Calculated properties

We ran HSE06@PBE on AgYO2 in P63/mmc (+3.6% (0001) biaxial strain) and found that its calculated direct gap Eg,dir is 4.223 eV.
We ran PBE on Ga5In3Sb8 in Pm (uniaxial strain ∥ [001]: +1%, transverse dimensions constant) and found that its strain energy per atom is 0.792 meV per atom and its uniaxial stress (tension positive) is 0.786 GPa.
When InAl5N4As2 in Cm is calculated with RPBE, the calculated bandgap energy is 0.00 eV.
We ran r²SCAN on VNbMnO6 in R3 and found that its net spin moment is 0.18 μB per atom.
When SnBaS2 in P21/c ([010] axis strained uniaxially by -1%) is calculated with r²SCAN, the lattice parameter a is 6.150 Å, the cell parameter along the b axis is 12.20 Å, the unit-cell parameter c is 6.321 Å, the theoretical density is 4.511 g/cm³, the mean nearest-neighbour distance is 2.703 Å and the shortest Ba–X distance (X in the first shell) is 3.147 Å. As measured, SnBaS2 (monoclinic, P21/c) has a = 6.092, b = 12.162, c = 6.246 Å (P21/c setting, powder XRD, on the paper's own axes). As measured, unstrained SnBaS2 (monoclinic, P21/c) has a density of 4.6298 g/cm³ (X-ray density).
When Ge5SiN8 in F-43m (uniaxial strain ∥ [111]: +4.5%, transverse dimensions constant) is calculated with PBEsol, the mean nearest-neighbour distance is 1.911 Å, the shortest N–X distance (X in the first shell) is 1.827 Å and the first-shell N bond distance (max.) is 2.045 Å.
We ran PBE on TlPd5As in P4/mmm ([100] axis strained uniaxially by +2%) and found that its calculated bandgap energy is 0.00 eV.
We ran PBEsol on Cd6S3Se2Te in Cm ([001] axis strained uniaxially by -1.5%) (remark: doubtful: the differences between the cells may be largely numerical noise or rounding) and found that its hole effective mass (harmonic mean over directions) is 0.225 m₀.
We ran r²SCAN on In3GaAs2Sb2 in Cm and found that its lattice parameter a is 14.59 Å, its cell parameter along the b axis is 4.401 Å, its unit-cell parameter c is 7.646 Å, its theoretical density is 5.546 g/cm³, its mean nearest-neighbour distance is 2.606 Å and its β angle of the conventional unit cell is 99.96 °.
We ran SCAN on TiAl2SrO6 in I-42m and found that its V/N is 9.8 A^3/atom.
We ran PBE on a freestanding sheet of TiSSe (same cell size and shape as HfSSe) (remark: doubtful) and found that its electron affinity is 5.35 eV.
We ran WC on Mg4Se3Te in P3m1 ([1-100] axis strained uniaxially by -0.8%) and found that its calculated bandgap energy is 1.54 eV.
We ran PET-OMAD-S (machine-learned potential) on a freestanding sheet of SnCuO2 (isotropic in-plane strain of +1.6%) (remark: without LO-TO splitting) and found that its highest-frequency Γ mode without LO–TO splitting is 514 1/cm.
We ran PBEsol on Al7P3As2Sb2 in R3m (remark: without LO-TO splitting) and found that its highest-frequency Γ mode without LO–TO splitting is 449 1/cm.
We ran LDA on ReWSe4 in P-6m2 (remark: doubtful: it includes the strain energy of another functional's geometry) and found that its enthalpy of formation is -0.35 eV per atom.
When Ba2ZrTiO6 in Fm-3m is calculated with PET-MAD-S 1.6 (machine-learned potential), the V/N is 13.7 A^3/atom.
We ran r²SCAN on nickel monosilicide in Pmmn (under 12 GPa) and found that its N(E) within ~0.2 eV of EF is 0.231 states/eV per atom and its avg. Fermi velocity vF is 6.055 10⁵ m/s.
When indium(III) nitride is calculated with r²SCAN (remark: without LO-TO splitting), the highest-frequency Γ mode without LO–TO splitting is 571 1/cm. Experiment gives InN (F-43m) a highest zone-centre phonon of 457 cm⁻¹ (film, Raman scattering).
When CoTiSr2O6 in P4/mmm is calculated with LDA, the calculated bandgap energy is 0.00 eV.
When AsF5 in I4/m is calculated with PBE+D3(BJ), the unit-cell parameter c is 3.856 Å, the theoretical density is 3.429 g/cm³, the mean nearest-neighbour distance is 1.761 Å, the shortest As–X distance (X in the first shell) is 1.728 Å and the first-shell As bond distance (max.) is 1.928 Å.
We ran PBE on MnRb3F6 in I4/mmm and found that its maximum site-projected spin moment is 3.846 μB.
When Al2PAs in P3m1 is calculated with PBE (remark: without LO-TO splitting), the highest-frequency Γ mode without LO–TO splitting is 404 1/cm.
We ran LDA on NaO4I in I41/a (uniaxial strain ∥ [110]: +2.4%, transverse dimensions constant) (remark: without LO-TO splitting) and found that its highest-frequency Γ mode without LO–TO splitting is 823 1/cm. Experiment gives unstrained NaO4I (I41/a) a highest zone-centre phonon of 847.3 cm⁻¹ (powder, 293 K, Raman).
When CoCu3 in Fm-3m (same cell size and shape as Cu3Al) is calculated with r²SCAN, the net spin moment is 0.50 μB per atom.
When lanthanum manganite in Pnma is calculated with PBEsol, the V/N is 11.7 A^3/atom. In experiments on it, the volume is 12.24 Å³/atom (298 K, diffraction).
We ran r²SCAN on hafnium mononitride in P63/mmc and found that its lattice parameter a is 3.134 Å, its unit-cell parameter c is 5.411 Å, its theoretical density is 13.89 g/cm³ and its mean nearest-neighbour distance is 2.259 Å. When HfN (cubic, Fm-3m) is measured, the density is 13.8 g/cm³ (298 K).
We ran PBE+D3(BJ) on Re2SSe3 in P-3m1 and found that its V/N is 18.4 A^3/atom.
We ran GFN1-xTB (tight binding) on GaB5N4P2 in P3m1 and found that its N(E) within ~0.4 eV of EF is 0.171 states/eV per atom.
We ran PBEsol on AlGaO3 in Pmn21 (-0.5% (001) biaxial strain) and found that its first-shell Al bond distance (max.) is 1.805 Å and its strain component in the direction normal to (001) is -0.065 %.
When Cd3MgTe4 in P3m1 is calculated with PBE, the lattice parameter a is 4.661 Å, the unit-cell parameter c is 15.24 Å, the theoretical density is 5.051 g/cm³ and the mean nearest-neighbour distance is 2.849 Å.
We ran PBE on magnesia (+3% (111) biaxial strain) and found that its mean clamped-ion dielectric constant is 3.314, its orientationally averaged refractive index in the long-wavelength limit is 1.821 and its double refraction (ne − no) is -0.017. As measured, unstrained MgO (Fm-3m) has an electronic permittivity of 3.01 (295 K, from oscillator fit to reflectance, infrared reflectance). As measured, unstrained MgO (periclase, Fm-3m) has a refractive index of 1.74 (visible light).
We ran PBEsol on α-caesium lead iodide (under 4 GPa) and found that its lattice parameter a is 5.945 Å, its theoretical density is 5.697 g/cm³, its mean nearest-neighbour distance is 3.219 Å, its shortest I–X distance (X in the first shell) is 2.972 Å, its first-shell I bond distance (max.) is 2.972 Å and its volumetric strain is -14.51 %. In the lab, CsPbI3 (cubic perovskite, Pm-3m) at ambient pressure shows a = 6.289 Å.